First-principles data

Within PBE+U, K$_2$VSi$_3$O$_9$ [R3, #146] is found to have a lattice constant a of 10.15 angstrom and a c-axis length of 14.97 angstrom.
TiTaO$_4$ [P-4m2, #115] was studied in PET-OMat-S (machine-learned potential), where its average volume per atom equals 10 Å3/atom.
Within PBE+D3(BJ), ordered Ge$_{0.25}$Sn$_{0.75}$S$_{1.25}$Se$_{0.75}$ [Pm, #6] (+0.8% biaxial strain in the (001) plane) (remark: doubtful) is found to have a hole eff. mass (directional harmonic avg.) of 0.715 mₑ.
Experiment gives unstrained ZrO2 (monoclinic, P21/c) a smallest direct gap of 5.3 eV (electron energy loss spectroscopy). zirconium oxide [Pca2$_1$, #29] (+2.4% uniaxial strain along [001]) was studied in HSE06@PBE, where its calculated minimum vertical band gap equals 5.912 eV.
Within PBE+D3(BJ), InGaSe$_3$ [R-3, #148] (remark: doubtful) is found to have a DOS within ~0.2 eV of E$_F$ of 0.029 states/eV per atom.
InGa$_2$SbAs$_2$ [P3m1, #156] was studied in PBE, where its C44 equals 26.07 GPa, its Poisson's ratio (Voigt–Reuss–Hill average) equals 0.257, its Vickers hardness H$_V$ from an empirical formula equals 4.368 GPa, its longitudinal wave velocity of the polycrystalline aggregate equals 4.106 km s⁻¹, its polycrystalline transverse sound velocity equals 2.349 km s⁻¹ and its elastic Debye temperature θ$_D$ equals 256.6 K.
Measurements on LaMnSi2 (Cmcm) find a = 4.191, b = 17.68, c = 4.073 Å (293 K, diffraction, on the paper's own axes). LaMnSi2 [Cmcm] was studied in PBE, where its lattice constant a equals 4.159 angstrom, its b-axis lattice constant equals 17.73 angstrom, its c-axis length equals 4.026 angstrom, its crystallographic density D$_x$ equals 5.594 g/cm3, its average distance from each atom to its closest neighbor equals 2.565 angstrom and its minimum first-shell distance around Mn equals 2.372 angstrom.
Sn$_2$Zn$_3$O$_5$ [Imm2, #44] was studied in r2SCAN, where its crystallographic density D$_x$ equals 5.502 g/cm3, its average distance from each atom to its closest neighbor equals 1.986 angstrom, its lattice constant a equals 3.255 angstrom, its b-axis lattice constant equals 21.11 angstrom, its c-axis length equals 4.512 angstrom and its average nearest-neighbor distance at the 4-coordinate Sn site equals 2.410 angstrom.
Within PBE, B2 NbRu [Pm-3m] (remark: without LO-TO splitting) is found to have a maximum zone-center phonon frequency (no LO-TO splitting) of 117 cm⁻¹.
In2AlP3 [P3m1] (+2% biaxial strain in the (11-20) plane) was studied in GW (G0W0@PBE), where its calculated band-gap energy equals 1.3 eV.
zinc blende Sn$_{0.5}$Ge$_{0.5}$ (at 3 GPa) was studied in PBE, where its lattice constant a equals 6.098 angstrom, its crystallographic density D$_x$ equals 5.606 g/cm3, its average distance from each atom to its closest neighbor equals 2.640 angstrom, its minimum first-shell distance around Ge equals 2.640 angstrom, its maximum distance from Ge to its first-shell neighbors equals 2.640 angstrom and its volume change equals -5.631 %.
Within PBEsol, bismuth orthoniobate [P-4m2, #115] is found to have a formation enthalpy of -1.9 eV/atom.